Formula, Symmetry, System, Method, Remark, Result, measured
H2CdO2, P-3m1, +2% biaxial strain in the (0001) plane, GW (G₀W₀@PBEsol), -, theoretical smallest direct gap 3.699 eV, -
cubic aluminum phosphide, -, -, GW (G₀W₀@PBE), -, theoretical smallest direct gap 4.136 eV, "smallest direct gap 3.62 eV (zincblende, 298 K)"
rock-salt scandium antimonide, -, +0.5% equibiaxial strain in (110), DFT (PBE), -, "density of states within about 0.2 eV of the Fermi level 0.181 states/eV per atom; mean Fermi velocity 6.543 10⁵ m/s; energy relative to the unstrained cell 0.380 meV/atom; mean in-plane stress, positive in tension 0.602 GPa", -
K, Im-3m, at 1 GPa, PBE+D3(BJ), -, "density of states within about 0.2 eV of the Fermi level 0.690 states/eV per atom; mean Fermi velocity 8.315 10⁵ m/s; Drude plasma energy (mean over directions) 4.536 eV; resistivity times mean free path, ρλ (mean over directions) 19.10 10⁻¹⁶ Ω m²", "K (bcc, Im-3m) at ambient pressure: plasma energy 3.72 eV (optical)"
zinc-blende ZnS, F-43m, under 9 GPa pressure, CHGNet 0.3.0 (machine-learned potential), -, volume 18.4 Å³ per atom, ZnS (F-43m) at ambient pressure: volume 19.09 Å³/atom (diffraction)
hcp Hf, P63/mmc, -, DFT (PBEsol), -, resistivity at 300 K 29.7 μΩ cm, resistivity 32.2 μΩ cm (293 K)
TaTiC2, R-3m, -, DFT (PBEsol), -, formation energy -0.85 eV per atom, -
AlB2N2P, I-4m2, -, r²SCAN+rVV10, -, hole mass (harmonic mean over directions) 0.390 m_e, -
IrCuAl2, P-6m2, on the lattice of AgCuAl2, DFT (PBEsol), doubtful, mean Fermi velocity 4.974 10⁵ m/s, -
AlBAs2, P-4m2, -, revTPSS, doubtful: the cell and its end members may not have kept one structure, energy of mixing from AlAs and BAs in the F-43m structure 220.2 meV/atom, -
Cu, Fm-3m, -0.8% biaxial strain in the (001) plane, rVV10, -, volume 12.1 Å³ per atom, unstrained Cu (Fm-3m): volume 11.50 Å³/atom (diffraction)
Na2PdH2, I4/mmm, -, DFT (PBEsol), -, volume 14.0 Å³ per atom, -
InZnSb, P4/nmm, -, DFT (PBEsol), -, "density of states within about 0.2 eV of the Fermi level 0.358 states/eV per atom; Drude plasma energy (mean over directions) 5.785 eV; Drude plasma energy (in the basal plane) 6.478 eV; Drude plasma energy (along c) 4.056 eV; resistivity times mean free path, ρλ (mean over directions) 14.44 10⁻¹⁶ Ω m²; resistivity times mean free path, ρλ (in the basal plane) 11.72 10⁻¹⁶ Ω m²", -
fluorite-type PtGa2, Fm-3m, -2% equibiaxial strain in (110), DFT (PBEsol), -, density 10.87 g/cm³; mean distance to the nearest neighbour 2.540 Å; shortest distance from Pt to its first shell of neighbours 2.540 Å; longest distance from Pt to its first shell of neighbours 2.565 Å; strain normal to the (110) plane 2.478 %, -
TaW2, Fmmm, -, LAK, -, density of states within about 0.2 eV of the Fermi level 0.457 states/eV per atom; mean Fermi velocity 7.238 10⁵ m/s, -
hcp Ag, P63/mmc, +3% uniaxial strain along [1-100], SCC-DFTB (tight binding), -, "density of states within about 0.2 eV of the Fermi level 0.352 states/eV per atom; mean Fermi velocity 11.11 10⁵ m/s; energy relative to the unstrained cell 2.822 meV/atom; uniaxial stress, positive in tension 1.304 GPa", -